rhombohedral Ba2BiSbO6 was studied in r²SCAN, where its volume equals 15.8 Å³/atom. Measurements on Ba2BiSbO6 (R-3) find a volume of 15.66 Å³/atom (diffraction).

Within r²SCAN, AcMgSi(10-12) surface (P6_3/mmc) is found to have a work function of 3.32 eV.

Y2Os2I (P-6m2) (face: (0 0 1)) was studied in PET-OMat, on slabs that it relaxed and DFT didn't, where its mean surface energy of the equilibrium shape, from slabs that a learned potential alone relaxed equals 0.33 J/m², its share of the equilibrium shape on its main form of face, from slabs that a learned potential alone relaxed equals 76 %, its flatness of the equilibrium shape, from slabs that a learned potential alone relaxed equals 7.53, its elongation of the equilibrium shape, from slabs that a learned potential alone relaxed equals 1, its sphericity of the equilibrium shape, from slabs that a learned potential alone relaxed equals 0.52 and its share of the equilibrium shape on {001}, from slabs that a learned potential alone relaxed equals 76 %.

Within r2SCAN, with faces that a learned potential relaxed and DFT didn't, BaPt(SeO3)2 (C2/m) is found to have a formation energy of a 5 nm particle, from slabs that a learned potential relaxed and DFT didn't of -1.275 eV per atom.

Within PBE, B2 ScRu(100) surface is found to have a surface energy of 2.10 J/m2.

Interstitial H in Rb2CdO2 (Pbcn) was studied in the study of a defect (r2SCAN, against HSE06's band edges), where its defect's formation energy in mid-gap, under the growth that favours it equals 0.44 eV and its formation energy of interstitial H⁺ at the valence-band top, from H2 gas equals -1.32 eV.

NiSi2 (C1) with the Si-richness parameter set to 0.7 was studied in PBE (five facets), where its share of the leading facets equals 57.9 %, its mean work function equals 4.65 eV and its spread of the work function equals 177 meV.

Within r²SCAN, LiLuO2 (Pnma) is found to have a net magnetic moment of 0.00 μB/atom.